crystal, symmetry, system, measured, theory, remark, result
Cs2Tl3IBr4, "Cm, no. 8", -, -, PET-MAD-S 1.6+D3(BJ) (machine-learned potential), -, formation energy -1.48 eV/atom
K2H6CoP2O8, "C2/m, no. 12", "neutral H monovacancy (V(H)) (next to 1 O), 38-atom supercell", -, PBEsol, -, net spin moment of the cell 7 μB; largest spin moment on one atom 2.772 μB
V5Ge (010) surface, "Cmmm, no. 65", 12.2 Å thin film, -, HSEsol+SOC, -, work function 4.95 eV
Mo3S5Se, "P3m1, no. 156", "neutral Se on the S site (Se(S)) (site 1 of 5), 36-atom supercell", -, r2SCAN+rVV10, -, mean outward shift of the defect site's first shell of neighbours 0.029 Å; largest shift of a host atom 0.032 Å
Co3PdNi3, "R3, no. 146", "neutral Pd monovacancy (V(Pd)), supercell size: 28 atoms, reference: pure elements", -, r2SCAN, -, formation energy 1.64 eV
W2TiSi2C5, "R3m, no. 160", "N dopant on a C site (N(C)) (site 3 of 5), 1/20 substitution", -, r2SCAN+D3(BJ)-ATM+SOC, -, density of states within about 0.4 eV of the Fermi level 0.383 states/eV per atom
SrLaAuSTe2, "Cmcm, no. 63", "K dopant on a Sr site (K(Sr)), 1/6 substitution", -, PBEsol+D3, doubtful: it includes the strain energy of another functional's geometry, substitution energy 2.77 eV
Al4ZrSiO10, "Amm2, no. 38", -, -, PBEsol, doubtful: the cell and its end members may not have kept one structure, energy of mixing from Al2SiO5 and Al2ZrO5 in the Cmcm structure 21.15 meV/atom
CoPtSn8, C222, -, -, LAK, doubtful: it includes the strain energy of another functional's geometry, energy of mixing from PtSn4 and CoSn4 in the Ccce structure 8.975 meV/atom
BaSrCa2Pt, "P4/mmm, no. 123", "neutral Ca on the Ba site (Ca(Ba)), supercell size: 30 atoms, reference: pure elements", -, rMS-RPBEl, doubtful: it includes the strain energy of another functional's geometry, formation energy -0.15 eV
ZrSe2, "P-6m2, no. 187", "two-dimensional (2D) nanosheet, number of layers: 5", "ZrSe2 (P-3m1): ionisation energy = 6.12 eV (single crystal, (001) face, photoemission)", LDA, -, ionization energy 5.92 eV
Sr2UCu2S5 (010) surface, "C2/m, no. 12", 3.9 Å thin film, -, PBEsol, -, largest spin moment on one atom 1.750 μB